At the r2SCAN+rVV10 level, MoSnS3Te (space group P3m1, #156) shows a D(E) averaged from about 0.2 eV below to about 0.2 eV above EF of 0.115 states/eV per atom.
According to r2SCAN-L, AlPd6Y (space group P4/mmm, #123) has a D(E) averaged from about 0.2 eV below to about 0.2 eV above EF of 0.676 states/eV per atom.
According to TASK, InNa2I3 (space group Immm, #71) has a calculated Eg (direct) of 3.564 eV.
According to optB88-vdW, ReWSe3Te (space group P3m1) has a cell volume per atom of 22.3 Å³ per atom.
According to DFT-PBEsol, MgScAuCu (space group F-43m) has a D(E) averaged from about 0.2 eV below to about 0.2 eV above EF of 0.567 states/eV per atom, a mean carrier speed at the Fermi energy of 5.924 10⁵ m/s, a shear modulus (VRH average) of 38.31 GPa, an aggregate Young's modulus Y (VRH) of 101.8 GPa, an elastic tensor component C11 of 126.4 GPa and an elastic tensor component C12 of 84.85 GPa.
According to DFT (r2SCAN), Nb2Co (space group I4/mcm) has a cell volume per atom of 15.4 Å³ per atom.
At the DFT-PBEsol level, ZnHg4Se2Te3 (space group R3m, #160) (ε_biax = -3% in the (11-20) plane, all other strains zero) (remark: without LO-TO splitting) shows a top zone-centre optical mode of 189 cm-1.
At the HSE03 level, Cu3W (space group Pm-3m, #221) shows a calculated band-gap energy of 0.00 eV.
In the lab, AlMnCo2 (alloy, Pm-3m) shows a formation enthalpy of -110.4 kJ/mol (298 K, high-temperature direct synthesis calorimetry). At the SevenNet-0 (machine-learned potential) level, AlMnCo2 (space group P4/mmm, #123) shows a formation energy from the elements of -0.33 eV per atom.
At the PET-OMAD-S+D3(BJ) (machine-learned potential) level, 3R-GaAgO2 (-3% strain applied along the [1-100] axis) shows a strain-induced change in total energy of 7.198 meV/atom and a uniaxial stress (+ tensile, − compressive) of -6.578 GPa.
At the DFT-PBEsol level, ScAlN2 (space group C2/m, #12) (-1.5% (100) biaxial strain) (remark: doubtful) shows a static εr of 39.2.
At the DFT (r2SCAN) level, NaAgZnSnS4 (space group I-4) shows a formation energy from the elements of -0.73 eV per atom.
According to DFT (r2SCAN), MgZnSSe (space group P-4m2) (+3% biaxial strain in the (001) plane) has a relative change in the (001) interplanar spacing of -3.949 %.
According to DFT (r2SCAN), Ni2Pt2Al (space group C2/m) (remark: without LO-TO splitting) has a top zone-centre optical mode of 320 cm-1.
At the DFT (LDA) level, Cu3Au-type Ir3Zr shows a lowest zone-center optical phonon frequency (negative if imaginary) of 144.6 cm-1.
At the DFT-PBEsol level, NaCd2AlS4 (space group I-42m) shows a hole effective mass (harmonic mean over directions) of 0.798 m0, a shear modulus (VRH average) of 15.36 GPa, an aggregate Young's modulus Y (VRH) of 41.86 GPa, an elastic tensor component C11 of 75.96 GPa and an elastic tensor component C12 of 45.81 GPa.
According to DFT (r2SCAN), ZnHg4S2Se3 (space group Imm2, #44) has a formation energy from the elements of -0.37 eV per atom.
At the DFT (r2SCAN) level, IrRh (space group P4/mmm) shows a ρ0λ within the basal plane of 3.653 10⁻¹⁶ Ω m² and a ρλ along the c-axis of 3.814 10⁻¹⁶ Ω m².
At the DFT-PBEsol level, tetragonal YSi2 (+3% strain applied along the [100] axis) (remark: without LO-TO splitting) shows a top zone-centre optical mode of 435 cm-1.
At the GFN1-xTB (tight binding) level, Ga3P2As (space group I-4m2, #119) (-2% (001) biaxial strain) shows a cell volume per atom of 22.5 Å³ per atom.
According to SevenNet-l3i5 (machine-learned potential), Pd6GeSi2 (space group P-6, #174) has a formation energy from the elements of -0.65 eV per atom.
At the DFT (LDA) level, YHTeSe (space group Pm, #6) shows a formation energy from the elements of -0.97 eV per atom.
According to DFT (r2SCAN), Zn3Rh2Y (space group P6/mmm, #191) has a formation energy from the elements of -0.60 eV per atom.
At the optB88-vdW level, LaNi3Cu2 (space group P6/mmm) shows a D(E) averaged from about 0.2 eV below to about 0.2 eV above EF of 0.575 states/eV per atom.
At the DFT (LDA) level, TiNbSi (space group I4/mmm, #139) shows a D(E) averaged from about 0.2 eV below to about 0.2 eV above EF of 0.690 states/eV per atom.
At the SevenNet-l3i5 (machine-learned potential) level, Mg3Zn4Te7 (space group R3m) shows a shear modulus (VRH average) of 16.08 GPa, an aggregate Young's modulus Y (VRH) of 42.37 GPa, an elastic tensor component C11 of 64.93 GPa, an elastic tensor component C12 of 27.74 GPa, an elastic tensor component C13 of 23.06 GPa and an elastic tensor component C33 of 70.64 GPa.
According to CHGNet 0.3.0 (machine-learned potential), rock-salt ZrC (+2% strain applied along the [111] axis) has a lowest zone-center optical phonon frequency (negative if imaginary) of 61.01 cm-1.
According to hybrid DFT (HSE06), Cu2CaSiSe2Te2 (space group C2, #5) has a lowest zone-center optical phonon frequency (negative if imaginary) of 36.54 cm-1.
According to MACE-MPA-0 (machine-learned potential), Cd6Te5Se (space group Cm, #8) (+0.75% (010) biaxial strain) (remark: without LO-TO splitting) has a top zone-centre optical mode of 158 cm-1.
According to hybrid DFT (HSE06), Al5PtWTi (space group Pmm2, #25) has a D(E) averaged from about 0.2 eV below to about 0.2 eV above EF of 0.413 states/eV per atom.
According to DFT (r2SCAN), NiPtFe (space group I4mm, #107) has a formation energy from the elements of -0.19 eV per atom.
According to DFT (r2SCAN), Cs2HfCl6 (space group Fm-3m) has a cell volume per atom of 31.8 Å³ per atom.